First-principles data

Within r2SCAN+rVV10, V2O5 (C2/c) is found to have an atomic volume of 13.7 A^3/atom. As measured, V2O5 (Pmmn) has a volume of 12.65 Å³/atom (diffraction).
tetragonal V-In-Sn compound V9InSn2 (P4_2/mmc, no. 131) was studied in r2SCAN, where its atomic volume equals 15.9 A^3/atom.
Ca2La2O5 (P-1) was studied in r2SCAN, where its atomic volume equals 15.7 A^3/atom.
cubic Sc-Ta-Mn compound ScTaMn4 (F-43m, no. 216) was studied in LDA, where its atomic volume equals 12.6 A^3/atom.